Relaxed structures from a DFT study of Ca on Al's site in MgAl2O4 (Fd-3m)

They can include metastable forms and reference structures, such as a clean host or a free molecule. Learned potentials proposed many of the starting structures, and made any amorphous part.

A periodic cell (Al23CaMg12O48, charge -1), relaxed in DD-RSH-CAM:
84
Lattice="-8.0847 -4.0424 4.0424 -4.0424 4.0424 8.0847 -4.0424 8.0847 -4.0424" pbc="T T T"
Al -3.986 6.119 -1.963
Al -6.065 8.078 -2.013
O -5.934 6.171 -1.919
O -9.93 3.963 -0.139
O -4.175 6.222 -0.057
O -5.981 7.96 -0.111
Al -2.018 2.023 -0.001
Al -8.044 4.043 -0.039
Al -6.062 6.063 0
O -3.925 1.901 0.122
O -6.141 4.167 0.11
O -7.949 5.905 0.056
Mg -7.093 1.014 1.012
Mg -11.158 4.965 0.967
Mg -7.09 9.088 0.993
O -7.944 4.122 1.846
O -3.933 0.109 1.912
O -2.139 1.906 1.912
O -6.189 5.957 1.919
O -8.297 7.869 1.87
O -10.147 1.985 1.978
Al -4.04 2.021 2.021
Al -6.058 4.05 2.012
Al -8.136 6.008 1.962
Al -10.053 0.063 2.072
O -5.941 2.137 2.13
O -4.148 3.933 2.13
O -10.061 6.1 2.064
O -8.159 -0.119 2.179
O -12.264 3.963 2.196
Mg -5.053 -1.014 3.053
Mg -9.05 3.119 3.075
Mg -5.034 7.081 3.05
O -8.297 5.901 3.828
O -10.255 7.869 3.828
O -8.207 -1.943 3.918
O -4.156 2.142 3.92
O -5.937 3.925 3.925
O -9.946 -0.119 3.966
Al -8.083 0 4.042
Al -6.062 2.019 4.043
Al -4.034 4.042 4.036
Al -10.163 6.008 3.989
Ca -8.082 8.085 4.043
O -6.219 0.119 4.119
Al -12.164 4.043 4.081
O -7.958 1.943 4.167
O -10.278 4.122 4.181
O -12.069 5.905 4.176
O -5.91 8.301 4.257
O -7.869 10.268 4.256
Mg -11.113 1.014 5.031
Mg -7.081 5.028 5.044
Mg -11.131 9.089 5.034
O -8.006 0.119 5.905
O -3.923 4.16 5.938
O -10.206 5.957 5.936
Al -6.112 -0.063 6.013
O -6.166 1.897 5.958
O -12.015 4.167 5.984
Al -8.082 2.019 6.063
Al -10.113 4.049 6.066
Al -12.125 6.064 6.063
O -12.235 7.96 6.143
Al -14.137 8.078 6.06
O -9.995 2.137 6.184
O -8.2 3.925 6.188
O -14.044 6.17 6.19
O -5.957 6.188 6.168
O -7.868 8.301 6.215
Mg -9.072 -1.014 7.072
Mg -5.042 3.056 7.082
Mg -9.075 7.081 7.091
O -8.205 2.142 7.969
O -9.995 3.933 7.976
O -12.182 6.222 7.95
Al -10.104 2.021 8.084
Al -8.089 4.043 8.091
Al -14.087 6.119 8.138
O -10.213 0.109 8.193
O -12.003 1.901 8.201
O -6.186 4.16 8.201
O -10.213 1.905 9.985
Al -12.126 2.023 10.107

A periodic cell (Al23CaMg12O48, net moment 1 μB), relaxed in DD-RSH-CAM with forces of up to 0.12 eV/Å left:
84
Lattice="-8.0847 -4.0424 4.0424 -4.0424 4.0424 8.0847 -4.0424 8.0847 -4.0424" pbc="T T T"
Al -3.981 6.121 -1.958
Al -6.057 8.095 -2.013
O -5.925 6.189 -1.902
O -9.931 3.964 -0.135
O -4.175 6.218 -0.053
O -5.972 7.975 -0.104
Al -2.017 2.021 -0.004
Al -8.047 4.04 -0.024
Al -6.057 6.07 0.014
O -3.924 1.902 0.12
O -6.149 4.174 0.115
O -7.953 5.915 0.061
Mg -7.085 1.009 1.009
Mg -11.155 4.974 0.97
Mg -7.089 9.101 0.992
O -3.925 0.104 1.906
O -2.14 1.906 1.909
O -7.952 4.13 1.861
O -6.198 5.968 1.927
O -8.309 7.878 1.883
O -10.151 1.972 1.97
Al -4.042 2.022 2.015
Al -6.056 4.052 2.013
Al -8.126 6.007 1.964
Al -10.051 0.057 2.076
O -5.945 2.142 2.124
O -4.152 3.934 2.131
O -10.063 6.126 2.091
O -8.163 -0.12 2.169
O -12.252 3.966 2.203
Mg -5.05 -1.017 3.027
Mg -5.018 7.085 3.043
Mg -9.034 3.07 3.066
O -8.309 5.919 3.84
O -8.2 -1.935 3.918
O -4.16 2.139 3.914
O -5.942 3.927 3.924
O -10.333 7.906 3.864
O -9.941 -0.118 3.975
Al -8.088 -0.008 4.027
Al -6.059 2.034 4.023
Al -4.034 4.044 4.034
Al -10.131 5.881 3.992
Ca -8.041 8.086 4.042
O -6.216 0.115 4.081
Al -12.165 4.029 4.082
O -7.95 1.917 4.182
O -10.265 4.076 4.178
O -12.007 5.94 4.159
O -5.917 8.297 4.246
O -7.877 10.255 4.252
Mg -11.114 1.011 5.036
Mg -7.074 5.03 5.052
Mg -11.224 9.216 5.162
Al -6.082 -0.061 5.889
O -7.95 0.096 5.944
O -3.923 4.161 5.935
O -10.182 5.946 5.914
O -6.145 1.87 5.952
O -12.005 4.18 5.969
Al -8.068 2.014 6.071
Al -10.103 4.025 6.08
Al -12.111 6.071 6.066
Al -14.146 8.073 6.059
O -9.983 2.121 6.187
O -8.191 3.914 6.183
O -14.032 6.17 6.185
O -5.956 6.192 6.17
O -12.234 7.961 6.153
O -7.877 8.296 6.204
Mg -9.096 -1.025 7.065
Mg -5.038 3.064 7.077
Mg -9.076 7.08 7.103
O -12.176 6.219 7.95
O -8.201 2.146 7.968
O -9.99 3.929 7.972
Al -10.108 2.014 8.081
Al -8.083 4.053 8.086
Al -14.082 6.125 8.135
O -10.211 0.103 8.192
O -12.001 1.902 8.197
O -6.18 4.16 8.2
O -10.204 1.899 9.978
Al -12.124 2.022 10.101

A periodic cell (Al23CaMg12O48, charge +1, net moment 2 μB), relaxed in HSE06 with forces of up to 0.11 eV/Å left:
84
Lattice="-8.0847 -4.0424 4.0424 -4.0424 4.0424 8.0847 -4.0424 8.0847 -4.0424" pbc="T T T"
Al -6.072 8.067 -2.028
Al -3.993 6.087 -1.859
O -5.921 6.151 -1.909
O -9.971 3.93 -0.113
O -5.954 7.953 -0.118
Al -2.029 2.028 0.001
Al -8.026 4.032 -0.034
Al -6.062 6.064 0.021
O -4.158 6.206 -0.019
O -3.932 1.909 0.12
O -6.144 4.175 0.117
O -7.972 5.934 0.089
Mg -6.987 9.177 0.92
Mg -7.057 0.999 1.022
Mg -11.152 5.013 0.971
O -8.291 7.904 1.793
O -3.931 0.098 1.916
O -2.135 1.896 1.921
O -7.959 4.085 1.862
O -6.216 5.964 1.936
O -10.176 1.963 1.954
Al -4.041 2.015 2.021
Al -6.047 4.032 2.027
Al -8.139 5.916 1.977
Al -10.049 0.035 2.063
O -5.941 2.125 2.141
O -12.242 3.921 2.139
O -4.152 3.934 2.135
O -10.041 6.131 2.072
O -8.15 -0.11 2.172
Mg -5.055 -1.019 3.021
Mg -5.023 7.068 3.04
Mg -9.062 3.066 3.08
O -8.279 5.966 3.821
O -10.238 7.9 3.832
O -8.209 -1.929 3.922
O -4.155 2.142 3.931
O -5.946 3.928 3.944
O -9.975 -0.109 3.951
Al -8.104 -0.005 4.037
Al -6.056 2.024 4.047
Al -4.035 4.053 4.034
Al -10.167 6.018 3.999
Ca -8.087 8.101 4.024
Al -12.142 4.04 4.094
O -6.164 0.1 4.158
O -7.95 1.912 4.16
O -10.258 4.129 4.16
O -12.073 5.911 4.155
O -5.936 8.298 4.228
O -7.888 10.337 4.236
Mg -7.082 5.051 5.041
Mg -11.14 9.103 5.049
Mg -11.101 0.997 5.07
O -8.05 0.111 5.907
O -3.923 4.156 5.944
O -10.199 5.972 5.92
Al -6.224 -0.054 6.045
O -6.173 1.869 5.972
O -12.012 4.171 5.982
Al -8.103 2.029 6.063
Al -10.106 4.05 6.069
Al -12.102 6.066 6.058
O -9.996 2.141 6.178
O -8.189 3.931 6.173
O -14.032 6.161 6.219
O -5.959 6.189 6.158
O -12.238 7.973 6.168
O -7.897 8.289 6.155
Mg -5.138 3.127 6.995
Mg -9.099 -1.012 7.07
Mg -9.089 7.072 7.093
O -8.202 2.138 7.969
O -9.992 3.935 7.973
O -12.137 6.21 7.96
Al -10.102 2.02 8.086
Al -8.098 4.046 8.09
Al -13.975 6.091 8.144
O -10.213 0.094 8.199
O -12.003 1.907 8.199
O -6.19 4.159 8.202
O -10.211 1.901 9.997
Al -10.103 -0.002 10.102
Al -12.122 2.024 10.103

A periodic cell (Al23CaMg12O48, charge +1, net moment 2 μB), relaxed in DD-RSH-CAM with forces of up to 0.12 eV/Å left:
84
Lattice="-8.0847 -4.0424 4.0424 -4.0424 4.0424 8.0847 -4.0424 8.0847 -4.0424" pbc="T T T"
Al -6.066 8.067 -2.027
O -5.919 6.154 -1.901
Al -3.996 6.09 -1.833
O -9.964 3.916 -0.113
O -5.954 7.953 -0.121
Al -2.029 2.03 0.003
Al -8.029 4.037 -0.037
Al -6.068 6.065 0.029
O -4.166 6.217 -0.012
O -3.927 1.904 0.126
O -6.151 4.18 0.125
O -7.975 5.93 0.11
Mg -6.953 9.21 0.891
Mg -7.056 0.999 1.021
Mg -11.148 5.011 0.975
O -8.259 7.917 1.798
O -3.927 0.098 1.915
O -2.138 1.894 1.92
O -10.185 1.973 1.944
O -7.952 4.077 1.857
O -6.219 5.955 1.941
Al -4.041 2.013 2.019
Al -6.044 4.025 2.027
Al -8.134 5.887 1.986
Al -10.051 0.046 2.07
O -5.935 2.122 2.141
O -4.153 3.928 2.14
O -10.03 6.138 2.067
O -8.164 -0.112 2.17
O -12.241 3.911 2.152
Mg -5.061 -1.021 3.027
Mg -5.013 7.075 3.039
Mg -9.066 3.067 3.08
O -8.283 5.948 3.814
O -10.229 7.899 3.818
O -8.214 -1.93 3.915
O -9.964 -0.112 3.948
O -4.157 2.143 3.925
O -5.941 3.916 3.941
Al -8.099 -0.004 4.031
Al -6.06 2.012 4.04
Al -4.036 4.052 4.033
Al -10.165 6.013 3.992
Al -12.144 4.044 4.091
Ca -8.086 8.056 4.071
O -6.182 0.097 4.169
O -7.952 1.915 4.166
O -10.265 4.135 4.164
O -12.063 5.913 4.157
O -5.942 8.309 4.228
O -7.914 10.326 4.208
Mg -7.086 5.036 5.036
Mg -11.145 9.101 5.045
Mg -11.103 0.997 5.069
O -8.049 0.115 5.902
O -3.924 4.161 5.939
O -10.193 5.973 5.914
Al -6.241 -0.054 6.038
O -6.181 1.864 5.964
O -12.006 4.184 5.978
Al -8.111 2.029 6.062
Al -10.105 4.051 6.067
Al -12.092 6.072 6.055
Al -14.144 8.087 6.065
O -9.997 2.144 6.182
O -8.191 3.926 6.179
O -14.022 6.169 6.217
O -5.962 6.194 6.16
O -12.24 7.97 6.167
O -7.891 8.303 6.178
Mg -5.172 3.155 6.961
Mg -9.098 -1.009 7.068
Mg -9.086 7.08 7.111
O -8.207 2.14 7.966
O -9.988 3.932 7.97
O -12.136 6.215 7.953
Al -10.104 2.02 8.085
Al -8.098 4.045 8.092
Al -13.956 6.093 8.14
O -10.217 0.096 8.203
O -12.001 1.903 8.199
O -6.193 4.164 8.204
O -10.217 1.899 9.992
Al -12.124 2.027 10.1
